Simulation summary

Formula	Symmetry	Case	Theory	Remark	Net moment [μB per atom]	experiment
LuFeNO	P4/mmm	-	vdW-DF2	-	1.0	-
IrAg2Co3	P2/m, #10	-	GGA-PBEsol	-	1.0	-
LiFe2IO6	R3, #146	cell parameters taken from LiNi2IO6	WC	-	0.0	-
Co2B	I4/mcm, #140	-	HSE	-	1.0	net moment 0.54 μB/atom (at a low temperature, by magnetometry, on a single crystal)
Gd2Si2O7	C2/m, #12	-	HSE	-	1.3	-
Ba2MnO3	Immm, #71	-	DFT-LDA	-	0.6	-
MnPtO4	I41md, #109	-	DFT-LDA	not the ground state	0.4	-
Cu2SiO4	I-42d, #122	+0.8% biaxial strain parallel to (001)	r²SCAN	-	0.3	-
FeAu3	Pmmn	-	r2SCAN-L	-	0.8	FeAu3 (alloy, Fm-3m): saturation moment per atom 0.725 μB
CoPtGe	F-43m, #216	cell parameters taken from RhPtGe	DFT-LDA	doubtful	0.0	-
FeB-type MnB	-	-	GGA-PBEsol	-	0.9	saturation moment per atom 0.96 μB (0 K)
FeCoSi2	P4/mmm, #123	-	r²SCAN	-	0.3	-
Zr5VAu2	P-4m2, #115	-	SCAN+rVV10	not the ground state	0.2	-
Hf3VN4	Pmmm, #47	cell parameters taken from Hf3TiN4	HSE	-	0.3	-
antiperovskite Co3InN	-	-	DFT-LDA	-	0.4	-
VSb4	C2/c	-	r²SCAN	doubtful: it relaxed to a cell whose proportions differ from the given one's by over 8%	0.6	-
CoPt4Zn	P4/mmm, #123	-	r²SCAN	-	0.5	-
ScTiFe4	F-43m, #216	-	optB88-vdW	doubtful	0.9	-
MnGa2Se4	I-4, #82	-3.6% biaxial strain parallel to (001)	PBEsol+SOC	-	0.7	-
Zr2CrAu	Fm-3m	on the lattice of Zr2MoAu	GGA-PBEsol	-	0.0	-
CsCl-type NiMn	-	-	r2SCAN+rVV10	-	2.4	-
YMn2Sn2	Fmmm	-	r2SCAN+rVV10	-	1.6	-
FePd2Cu	P4/mmm, #123	-	r2SCAN+rVV10	-	0.9	-
Nb3CrC4	Pm-3m	+2% biaxial strain in the (001) plane	GGA-PBEsol	-	0.3	-